First-principles data

With optB88-vdW, we obtain for cubic HgTe in F-43m, cubic a ΔH_f of -0.14 eV per atom. When it is measured, the formation enthalpy is -33.9 kJ/mol (298 K).

With r2SCAN, we obtain for SrMg2Si2 in P-3m1, trigonal a volume per atom of 26.1 Å³ per atom.

Calculations on ordered In0.5Ga0.5N in R3m, rhombohedral ([0001] axis strained by +1%, remaining dimensions unchanged) with PBEsol (remark: doubtful: the gap is so narrow that the bands may be crossed or inverted) yield a calculated minimum direct band gap of 0.128 eV. Experimentally, In0.5Ga0.5N (alloy, wurtzite, P63mc) has a band gap of 1.75 eV (film, 295 K, optical absorption).

With PBEsol, we obtain for shandite Rh3Sn2S2 in R-3m, rhombohedral an a-axis length of 5.628 Å, a cell length c of 13.28 Å, a crystal density of 8.347 g/cm³ and an average nearest-neighbor distance of 2.431 Å. Experimentally, Rh3Sn2S2 (R-3m) has a = 5.612 Å (293 K, X-ray diffraction) and a density of 8.243 g/cm³ (trigonal, X-ray density).

Calculations on half-Heusler TiIrSb in F-43m, cubic with optB88-vdW yield a calculated minimum direct band gap of 1.676 eV. When it is measured, the smallest direct gap is 2.4 eV (powder, diffuse reflectance).

Calculations on YC6 in Pm-3m, cubic with r2SCAN (remark: doubtful) yield a crystal density of 3.999 g/cm³ and a C-site bond length averaged over the 5 nearest neighbours of 1.820 Å.

With PBEsol, we obtain for cadmium thiogallate (CdGa2S4) (at p = 3 GPa) a single-crystal elastic constant C13 of 48.26 GPa, a single-crystal elastic constant C33 of 72.04 GPa, a single-crystal elastic constant C44 of 38.85 GPa, an isotropic Poisson ratio (VRH) of 0.303, a polycrystalline longitudinal sound velocity of 4.476 km s⁻¹ and a speed of sound (shear waves, polycrystal) of 2.378 km s⁻¹.

With PBEsol, we obtain for WAs in I41md, tetragonal a K_0 of 222 GPa.

Calculations on zinc-blende ZnO (+0.75% (001) biaxial strain) with PBEsol yield a ΔE vs. the undeformed cell of 0.353 meV per atom and an average in-plane stress (tensile positive) of 0.711 GPa.

With HSE06@PBE, we obtain for ordered Cd0.5Zn0.5S in P63mc, hexagonal a calculated VBM–CBM gap of 2.43 eV.

Calculations on antifluorite Li2Te with PBEsol yield an isotropic shear modulus μ (Hill approximation) of 18.82 GPa, an isotropic Young's modulus in the Voigt–Reuss–Hill (VRH) scheme of 45.88 GPa, a single-crystal elastic constant C11 of 48.14 GPa, a single-crystal elastic constant C12 of 16.79 GPa and a single-crystal elastic constant C44 of 21.25 GPa.

With PET-OMAD-S (machine-learned potential), we obtain for tetragonal PbTiO3 in P4mm, tetragonal (at p = 10 GPa) a single-crystal elastic constant C44 of 67.36 GPa, an isotropic Poisson ratio (VRH) of 0.313, a polycrystalline longitudinal sound velocity of 5.760 km s⁻¹, a speed of sound (shear waves, polycrystal) of 3.007 km s⁻¹ and a θ_D^el of 443.2 K. Measurements on PbTiO3 (P4mm) at ambient pressure find a C44 of 71 GPa (single crystal, Brillouin scattering). Measurements on PbTiO3 (perovskite, P4mm) at ambient pressure find a Poisson's ratio of 0.2 (ceramic, approximate). Measurements on PbTiO3 (P4mm) at ambient pressure find a Debye temperature of 337 K (polycrystal, calorimetric, specific heat).

Calculations on Hf2Ge in I4/mcm, tetragonal (+2.4% (001) biaxial strain, out-of-plane dimension fixed) with r2SCAN yield a ΔE vs. the undeformed cell of 22.68 meV per atom and an average in-plane stress (tensile positive) of 7.540 GPa.

Calculations on TlBiS2 in R-3m (at 2 GPa) with PET-OMAD-S (machine-learned potential) yield a single-crystal elastic constant C44 of 37.36 GPa, an isotropic Poisson ratio (VRH) of 0.299, a polycrystalline longitudinal sound velocity of 3.233 km s⁻¹, a speed of sound (shear waves, polycrystal) of 1.730 km s⁻¹ and a θ_D^el of 196.8 K.

With PBEsol, we obtain for NaI in Fm-3m, cubic an isotropic shear modulus μ (Hill approximation) of 9.10 GPa, an isotropic Young's modulus in the Voigt–Reuss–Hill (VRH) scheme of 23.18 GPa, a single-crystal elastic constant C11 of 35.89 GPa, a single-crystal elastic constant C12 of 7.57 GPa, a single-crystal elastic constant C44 of 6.72 GPa and an isotropic Poisson ratio (VRH) of 0.273. As measured, it has a shear modulus of 8.5 GPa (cubic, polycrystal, 293 K), a Young's modulus of 21.85 GPa (NaCl structure, polycrystal, 298 K, Voigt-Reuss-Hill average of single-crystal constants, from single-crystal elastic constants), a C11 of 30.07 GPa (300 K), a C12 of 8.8 GPa (295 K), a C44 of 7.33 GPa (300 K) and a Poisson's ratio of 0.28 (single crystal, 300 K, isotropic average of handbook single-crystal elastic constants).

Calculations on PbZnS2 in P-4m2, tetragonal with PBE yield a volume per atom of 27.2 Å³ per atom.

Calculations on Ru2CuAl in I-4m2, tetragonal with PBEsol yield a single-crystal elastic constant C13 of 214.3 GPa, a single-crystal elastic constant C33 of 282.8 GPa, a single-crystal elastic constant C44 of 114.8 GPa, an orientationally averaged unscreened plasma frequency of 4.158 eV, a ħω_p,ab of 4.279 eV and an unscreened plasma frequency along c of 3.904 eV.

Calculations on Na2HgO2 in I4/mmm, tetragonal with r2SCAN (remark: doubtful) yield a harmonic average of the effective mass of holes over crystal directions of 1.931 m_e.

With r2SCAN, we obtain for TiAgCuAl in P4mm, tetragonal a volume per atom of 15.0 Å³ per atom.

With LDA, we obtain for zinc-blende BP an electron effective mass m* of 0.30 m_e. In experiments on it, the electron mass is 0.67 m_e (zincblende, 300 K).

With RPBE, we obtain for HT-LiCoO2 a lowest zone-centre optic mode frequency (negative when imaginary) of 227.8 1/cm.

Calculations on ordered AlAs0.5Sb0.5 in P-4m2, tetragonal (at p = 2 GPa) with PBEsol yield a harmonic average of the effective mass of holes over crystal directions of 0.199 m_e.

With PBE, we obtain for AuLi in P63/mmc, hexagonal a density of states within about 0.2 eV of the Fermi energy of 0.242 states/eV per atom.

With PBEsol, we obtain for ordered Ta0.5Nb0.5N in P-6m2, hexagonal (cell parameters taken from TaNbC2) (remark: doubtful) a density of states within about 0.2 eV of the Fermi energy of 0.091 states/eV per atom.